Calculated properties

[PBE] rhombohedral Co3IrSi4 (space group R3) (remark: doubtful: it includes the strain energy of another functional's geometry): formation energy = -0.56 eV per atom
[r2SCAN] orthorhombic AgGa2As2 (space group Cmmm): formation energy = 0.17 eV per atom
[MACE-MPA-0 (machine-learned potential)] NbMn2 Laves phase: formation energy = -0.22 eV per atom; vs experiment: formation enthalpy = -45.04 kJ/mol (C14 Laves, MgZn2-type, 298 K, drop isoperibolic calorimetry in Ni bath)
[PBEsol] Mn2SeTe, sheet (remark: not the ground state): formation energy = -0.04 eV per atom
[PBEsol] rhombohedral CdZnO2 (space group R3m): formation energy = -1.20 eV per atom
[PBEsol] AuZn (space group P63/mmc): formation energy = -0.12 eV per atom; vs experiment: AuZn (Pm-3m): formation enthalpy = -46.1 kJ/mol (298 K)
[PET-OMat-S (machine-learned potential)] rhombohedral Co2Cu3Al2 (space group R3m): formation energy = 0.02 eV per atom
[PBE+U] Eu3Au4Sn4 (space group I-43m): formation energy = -0.52 eV per atom
[PBEsol] hexagonal Sc2AgGeN4 (space group P-6m2): formation energy = -0.64 eV per atom
[PBEsol] tetragonal CdScGaC2 (space group P-4m2): formation energy = 0.86 eV per atom
[PBEsol] cubic Ba2ZrTiO6 (space group Fm-3m): formation energy = -3.31 eV per atom
[MACE-MPA-0 (machine-learned potential)] tetragonal SbCrN (space group P4/nmm): formation energy = 0.48 eV per atom
[PBE+D3(BJ)] monoclinic Al4Te2SeS (space group Cm): formation energy = -0.51 eV per atom
[PBEsol] Y3GaN4 (space group P-43m): formation energy = -1.17 eV per atom
[r2SCAN] monoclinic Zr2BiAs3S12 (space group Pm): formation energy = -0.54 eV per atom
[PBEsol] LiBF4 (space group Cmcm): formation energy = -2.98 eV per atom; vs experiment: LiBF4 (P3121): formation enthalpy = -1876 kJ/mol (298 K)